DFT results

1. zinc-blende cadmium(II) selenide: DFT-LDA volume 27.3 Å³ per atom [measured: CdSe (P63mc): volume = 28.05 Å³/atom (diffraction)]
2. WTa3C4 (space group Amm2): PET-OMAD-S (machine-learned potential) volume 13.5 Å³ per atom
3. alpha-ZrCr₂: MACE-MPA-0 (machine-learned potential) volume 15.4 Å³ per atom [measured: volume = 15.65 Å³/atom (diffraction)]
4. LaCuO₃ (space group R3̄c), under uniaxial strain of -2.4% in the [0001] direction: r2SCAN+SOC volume 11.4 Å³ per atom [measured: unstrained LaCuO3 (R-3c): volume = 11.54 Å³/atom (diffraction)]